Computed values

## MgZnTe2 in P-4m2, +1% biaxial strain in the (001) plane, other dimensions held
PBEsol results
calculated E$_{gap}$: 1.46 eV

## rock-salt CaO, uniaxial [001] strain of +3%
GW (G0W0 from PBE) results
calculated E$_{gap}$: 5.84 eV
experimental value: unstrained CaO (Fm-3m): band gap = 7.0 eV

## zinc-blende AlAs, (111)-plane biaxial strain: -0.8%
r2SCAN results
conduction-band effective mass: 0.32 mₑ
experimental value: unstrained AlAs (zinc blende, F-43m): electron mass = 0.71 m_e (density-of-states)

## GeC in R$\bar{3}$m, uniaxial [0001] strain of +1.2%
PBEsol results
atomic volume: 12.4 Å^3/atom